First-principles data

Compound; Symmetry; Case; Functional; Remark; top zone-centre optical mode [cm-1]; lab value
Ta₃Mn₂Fe; #123; -; PBEsol; without LO-TO splitting; 275; -
Na₄ZnAs₂; #166; -2.4% biaxial strain parallel to (0001), zero out-of-plane strain; PET-MAD-S 1.6 (machine-learned potential); without LO-TO splitting; 345; -
Zn2Hg2SeTe3; P3m1; -0.8% biaxial strain in the (10-10) plane; Stillinger-Weber (force field); without LO-TO splitting; 275; -
GaAl₄As₅; #44; -; PET-MAD-S 1.6 (machine-learned potential); without LO-TO splitting; 370; -
Cd₃SnSe₄; #121; -2% uniaxial strain parallel to [100]; MACE-MPA-0 (machine-learned potential); without LO-TO splitting; 153; -
Cd₄STe₃; #25; -; r2SCAN; without LO-TO splitting; 252; -
cubic stannic oxide; #205; -0.5% uniaxial strain parallel to [111]; rigid-ion Morse (force field); without LO-TO splitting; 776; unstrained SnO2 (P42/mnm): highest zone-centre phonon 781 cm⁻¹ (Raman)
Ba₂SeS₂; #12; -; PBEsol; without LO-TO splitting; 250; -
CaPb₂SnTe₄; #10; +2.4% uniaxial strain parallel to [001]; PET-OMat-S (machine-learned potential); without LO-TO splitting; 156; -
KMgCuS₂; #13; -; SevenNet-0 (machine-learned potential); without LO-TO splitting; 392; -
Ga₃AlPAs₃; #160; -2.4% equibiaxial strain in (112̄0); r2SCAN; without LO-TO splitting; 402; -
W4CuGa; I422; -; r2SCAN; without LO-TO splitting; 316; -
NiAs-type AlAs; P63/mmc; -1% uniaxial strain along [0001]; LDA; without LO-TO splitting; 411; unstrained AlAs (zinc blende, F-43m): highest zone-centre phonon 363 cm⁻¹ (Raman)
SnGeSi4; P3m1; -1.6% uniaxial strain along [0001]; PET-MAD-S 1.6 (machine-learned potential); without LO-TO splitting; 507; -
Ca₂ZrMnO₆; #225; -; r2SCAN; "not the ground state; without LO-TO splitting"; 887; -
TlInSeI6; I-4; -; PBEsol; without LO-TO splitting; 179; -
monoclinic silver(I) carbonate; -; 5 GPa; PBEsol; without LO-TO splitting; 1524; -
Pt₃MoSe₂Te₆; #156; -; rVV10; without LO-TO splitting; 247; -
K3RbBeSb2; R3m; -; r2SCAN+D3(BJ); without LO-TO splitting; 725; -
Pb₃ZnSeTe₃; #38; -; PBEsol; without LO-TO splitting; 152; -
In₂GaNSb₂; #115; -; PBEsol; without LO-TO splitting; 368; -
PbMgSeTe; #160; -; PET-OMAD-S (machine-learned potential); without LO-TO splitting; 199; -
10H-silicon carbide; #156; -0.5% equibiaxial strain in (101̄0); PBEsol; without LO-TO splitting; 952; unstrained SiC (3-layer polytype, F-43m): highest zone-centre phonon 795 cm⁻¹ (Raman)
CoPdNi₄; #65; -; PET-OMat-S (machine-learned potential); without LO-TO splitting; 261; -
YZn2Ga2; I4/mmm; at 4.5 GPa; PBEsol; without LO-TO splitting; 286; -
cobalt distannide; #140; -1.2% uniaxial strain parallel to [100]; PET-OMat-S (machine-learned potential); without LO-TO splitting; 215; -
Zr2Ti3Al; R-3m; -; SevenNet-0 (machine-learned potential); without LO-TO splitting; 305; -
Hf₂Mn₃Ga; #166; -0.5% equibiaxial strain in (0001); r2SCAN; without LO-TO splitting; 349; -
Hf₂Zr₂N₃; #139; -; MACE-MPA-0 (machine-learned potential); without LO-TO splitting; 482; -
SrIrGe₂; #166; -; PBEsol; without LO-TO splitting; 203; -
TiSe2; P42/mnm; -; PET-OMAD-S (machine-learned potential); without LO-TO splitting; 327; -
2H-VSe2; P63/mmc; -; BEEF-vdW; without LO-TO splitting; 338; -